GeSi2C2Sn (Imm2), at 9 GPa / LAK / volume per atom: 14.5 A^3/atom
LiCrS2 (P-3m1) / PBEsol (remark: not the ground state) / bulk modulus: 69 GPa
tetragonal BaCaO6Ti2 (P4mm, No. 99) / PBE / C33: 39.69 GPa / polycrystalline Poisson's ratio ν (Hill average): 0.287 / vL (polycrystal): 4.995 km s⁻¹ / S-wave velocity of the polycrystalline material: 2.731 km s⁻¹ / Debye temperature from elastic wave velocities: 385.4 K
rhombohedral AlGaSb2 (R3m, No. 160) / PBE / a-axis lattice constant: 4.399 Å / cell length c: 21.54 Å / theoretical density: 4.696 g/cc / avg. NN distance rNN: 2.692 Å
monoclinic HfN6Zr5 (P2/m, No. 10) / PBEsol / bulk modulus: 271 GPa
rhombohedral STeW (R3m, No. 160), under biaxial strain of +1% in the (0001) plane, other dimensions fixed / LDA / calculated minimum direct energy gap: 1.456 eV
indium(II) telluride, 2D form / r2SCAN / calculated band gap: 1.94 eV
orthorhombic dicobalt phosphide (Pnma, No. 62), uniaxial strain ε = -2.25% along [001] / PBEsol / volume per atom: 10.2 A^3/atom [observed: unstrained Co2P (Pnma): volume = 10.92 Å³/atom (diffraction)]
tetragonal AlMnNi6 (P4/mmm, No. 123) / revPBE / calculated band gap: 0.00 eV
trigonal N3Nb2Si (P-3m1, No. 164), -1.2% equibiaxial strain in (0001) / PBE / density of states within about 0.4 eV of the Fermi energy: 0.319 states/eV per atom / E_strained − E_unstrained: 5.950 meV per atom / average in-plane normal stress (+ tensile, − compressive): -8.037 GPa
orthorhombic FeLiO4Ti (Imma, No. 74) / PBE+U / a-axis lattice constant: 5.961 Å / cell parameter along the b axis: 6.001 Å / cell length c: 8.484 Å
monoclinic SSeSn4Te2 (C2/m, No. 12) / SevenNet-0 (machine-learned potential) / frequency of the lowest Γ-point optical mode (negative values denote imaginary frequencies): -64.79 cm^-1
cubic cesium hexachloroplatinate(IV) (Fm-3m, No. 225), uniaxial strain ε = +1.5% along [001] / PBE / static relative permittivity: 6.2
NiAs-type NiTe (P63/mmc) / PBEsol / volume per atom: 17.7 A^3/atom [observed: volume = 18.15 Å³/atom (diffraction)]
MgSnN2 (R3m), on the lattice of MgGeN2 / HSE06 / calculated band gap: 1.33 eV [observed: unstrained MgSnN2 (alloy, Fm-3m): band gap = 2.3 eV]
cubic C4HfZr3 (P-43m, No. 215) / PBE0@PBE / calculated minimum direct energy gap: 1.143 eV
MoSe3TeW, 2D form / r2SCAN / calculated minimum direct energy gap: 1.405 eV
W2Se3Te (P-3m1), +3.6% shear strain between [1-100] and [11-20] / rVV10 / avg. NN distance rNN: 2.597 Å / minimum first-shell coordination distance d_min of Se: 2.566 Å / longest center-to-vertex distance in the Se coordination polyhedron: 2.600 Å
rhombohedral AlInN2 (R-3m, No. 166) / PBEsol / volume per atom: 10.4 A^3/atom
hexagonal MoN2W (P6_3/mmc, No. 194), uniaxial strain ε = +1.5% along [0001] / r2SCAN / density of states within about 0.2 eV of the Fermi energy: 0.348 states/eV per atom
tetragonal I6KNa2Sb (P4/m, No. 83) / PBEsol / E_form: -0.97 eV atom⁻¹
GeSb2Se2Te2, 2D form, isotropic in-plane strain of +2.4% / rev-vdW-DF2 (remark: doubtful) / E_vac − E_VBM: 6.10 eV
monoclinic GeOP2Si (P2_1, No. 4), +0.5% equibiaxial strain in (010) / PBEsol / volume per atom: 18.7 A^3/atom
rhombohedral C2SiSn (R3m, No. 160) / PBEsol+D3 (remark: without LO-TO splitting) / highest Γ-point phonon frequency: 822 cm^-1